DFT results

## ordered Mg0.5Zn0.5S0.5Se0.5 (P3m1, trigonal)
WC results
theoretical band gap: 1.7 eV

## LiZnGe (P63mc, hexagonal)
DFT-PBEsol results
resistivity times mean free path, ρλ (along c): 6.350 10⁻¹⁶ Ω m²

## ordered AlP0.5As0.5 (I-42d, tetragonal)
DFT-PBEsol results
formation energy: -0.5 eV/atom

## RuCoAl2 (P4/mmm)
DFT-PBEsol results
elastic Debye temperature: 577.9 K

## Ta2Si (P-3m1, trigonal)
DFT (r2SCAN) results
volume: 18 Å³/atom

## omega-Ti, external pressure of 12 GPa
DFT-PBEsol results
remark: doubtful
resistivity from phonons at 300 K (along c): 37.43 μΩ cm
experiment: Ti (hexagonal, P63/mmc) at ambient pressure: resistivity = 48 μΩ cm (single crystal, along c, 298 K)

## B2 YCu
DFT-PBEsol results
electrons' mean free path at 300 K: 6.710 nm

## zinc-blende GaP (F-43m), +1.6% biaxial strain in the (001) plane, other dimensions held
DFT-PBEsol results
hole mass (harmonic mean over directions): 0.191 m_e
energy relative to the unstrained cell: 5.636 meV/atom
mean in-plane stress, positive in tension: 2.907 GPa
experiment: unstrained GaP (F-43m): hole mass = 0.6 m_e (weighted average)

## TiAl3 (Cmmm, orthorhombic)
PET-OMAD-S (machine-learned potential) results
remark: without LO-TO splitting
highest zone-center phonon frequency: 385 cm-1

## TlGaSe2 (I4/mcm, tetragonal)
revTPSS results
volume: 26 Å³/atom
experiment: volume = 26.01 Å³/atom (diffraction)

## fluorite-type CoSi2, under uniaxial strain of +1.5% in the [001] direction
DFT (r2SCAN) results
phonon-limited resistivity at 300 K: 9 μΩ cm
experiment: unstrained CoSi2 (Fm-3m): resistivity = 17.2 μΩ cm (single crystal, 298 K, high residual resistivity from defects)

## rock-salt HfC
DFT-PBE results
volume: 13 Å³/atom

## AuGaO2 (P63/mmc, hexagonal)
DFT-PBEsol results
bulk modulus: 175 GPa

## AgTiS2 (P-3m1, trigonal)
PET-MAD-S 1.6 (machine-learned potential) results
formation energy: -1.0 eV/atom

## MgPb3Se4 (Pm-3m, cubic)
DFT (LDA) results
formation energy: -0.6 eV/atom

## Ti2VCN2 (I4mm)
SevenNet-l3i5 (machine-learned potential) results
volume: 10 Å³/atom